Calculated properties

When unstrained BeO (P42/mnm) is measured, the volume is 6.97 Å³/atom (diffraction). Within DFT (PBEsol), BeO in P42/mnm (+2.4% biaxial strain in the (001) plane) is found to have an atomic volume of 7.4 Å³/atom.

Within DFT (PBEsol), tetragonal Ga2MnO4 in #82 is found to have an atomic volume of 13.4 Å³/atom.

As measured, Pt3Sn (Pm-3m) has a volume of 16.00 Å³/atom (diffraction). Within DFT (LDA), L12 Pt3Sn in #221 is found to have an atomic volume of 15.8 Å³/atom.

Within rVV10, NbReMo2Se8 in Pmm2 (+3% biaxial strain in the (010) plane) is found to have an atomic volume of 22.5 Å³/atom.

trigonal Hg6SSe5 in #156 was studied in DFT (PBEsol), where its atomic volume equals 28.3 Å³/atom.

Sn5SSe3Te in R3m (-1.5% uniaxial strain along [0001]) was studied in HISS, where its atomic volume equals 27.9 Å³/atom.

rhombohedral Al2As3In5P4 in #160 was studied in DFT (PBEsol), where its atomic volume equals 25.0 Å³/atom.

Al2Tl2SSe3 in P3m1 was studied in DFT (PBEsol), where its atomic volume equals 22.3 Å³/atom.